Computed values

When unstrained SnO2 (rutile, P42/mnm) is measured, the band gap is 3.7 eV. We ran r²SCAN on tin dioxide (SnO2) [P42/mnm] (cell parameters taken from VO2) and found that its theoretical smallest valence-to-conduction band gap at the same k-point is 4.655 eV.
We ran PBEsol on M'-yttrium tantalate [P2/c] ((010) biaxial strain, ε∥ = +2.4%, ε⊥ = 0) and found that its average nearest-neighbor distance is 2.000 Å, its shortest center-to-vertex distance in the Ta coordination polyhedron is 1.888 Å and its longest Ta–X distance (X = first-shell neighbor) is 2.208 Å.
When BaSrPb2O6 [Pmma] (Pmma chemical order, 33% hetero-pairs) is calculated with MACE-MPA-0 (machine-learned potential), the ΔHf is -1.86 eV atom⁻¹.
When iron (Fe) [I4/mmm] (biaxially strained by -3% in the (100) plane) is calculated with PBE (remark: doubtful), the energy difference ΔE with respect to the unstrained lattice is 32.65 meV per atom.
As measured, Ti (P63/mmc) has a volume of 17.66 Å³/atom (diffraction). We ran revTPSS on fcc titanium and found that its atomic volume is 16.9 A^3/atom.
Experiment gives YRh3B (Pm-3m) a volume of 14.44 Å³/atom (diffraction). We ran r²SCAN on perovskite-type YRh3B and found that its atomic volume is 14.6 A^3/atom.
When CoNiCu2 [Pmm2] (+0.5% uniaxial strain along [001]) is calculated with EAM (force field), the atomic volume is 11.5 A^3/atom.
We ran r²SCAN on Pd3Ni4Ge4Si [I4mm] (biaxially strained by -1% in the (001) plane) and found that its relative change in the (001) interplanar spacing is 0.892 %.